First-principles data

LuZnPO (R-3m) by MACE-MPA-0 (machine-learned potential) -> lowest Γ-point phonon frequency excluding acoustic modes (imaginary reported as negative) 73.83 1/cm
orthorhombic perovskite bismuth indate (Pna2_1, no. 33) by DFT (PBEsol) -> enthalpy of formation -1.4 eV/atom
MnCo2Ge (Fm-3m, no. 225), -1.5% biaxial strain in the (001) plane by r2SCAN meta-GGA -> density of states N(E) averaged over approximately E_F ± 0.2 eV 0.313 states/eV per atom, average electron speed at the Fermi level 5.425 10⁵ m/s, spin polarization near the Fermi level 81.28 %, largest on-site spin moment 3.222 μB, E(ε) − E(0) 4.876 meV atom⁻¹, mean in-plane stress (negative in compression) -4.492 GPa [measured: unstrained MnCo2Ge (Fm-3m): ordered moment = 3.25 μB (for Mn, XMCD)]
Ca2AlC4 (I4/mmm, no. 139) by rMS-RPBEl -> average volume per atom 15 Å³/atom
Zn3Al (Cmmm, no. 65) by LDA (VWN) -> average electron speed at the Fermi level 13.73 10⁵ m/s
SrPtGe3 (I4mm), +1.2% uniaxial strain along [001] by HSE06 hybrid DFT -> average volume per atom 21 Å³/atom
Li4CaN2 (R-3m, no. 166) by MS1 -> density of states N(E) averaged over approximately E_F ± 0.2 eV 0.378 states/eV per atom
TiTa2NbC2 (Pm, no. 6) by r²SCAN+rVV10 -> enthalpy of formation -0.7 eV/atom
Be2Si2PSb3 (C2, no. 5) by HSE06 hybrid DFT -> calculated lowest direct bandgap 1.269 eV
LaAg3Zn2 (P6/mmm, no. 191) by SevenNet-0 (machine-learned potential) (remark: without LO-TO splitting) -> highest phonon wavenumber at q = 0 (without LO–TO splitting) 189 1/cm
Cu2SnSiS4 (I-42m), on the lattice of Cu2CoSiS4 by SevenNet-l3i5 (machine-learned potential) (remark: without LO-TO splitting) -> highest phonon wavenumber at q = 0 (without LO–TO splitting) 573 1/cm
Pt4Pd3Au5 (Cm, no. 8) by r²SCAN+SOC (remark: doubtful) -> mixing energy relative to PtPd2 and PtAu2 in the P-3m1 structure -34.37 meV atom⁻¹
LaPdZnSi2 (I-4m2, no. 119) by DFT (PBEsol) -> average volume per atom 18 Å³/atom
BiInSb2S6 (Cm, no. 8) by rVV10 -> calculated bandgap 0.8 eV
Rh5Pb (R32, no. 155) by HSE06 hybrid DFT -> calculated bandgap 0.0 eV
BeZn3Te4 (P-43m), +1.5% biaxial strain in the (111) plane by r2SCAN meta-GGA -> static relative permittivity 10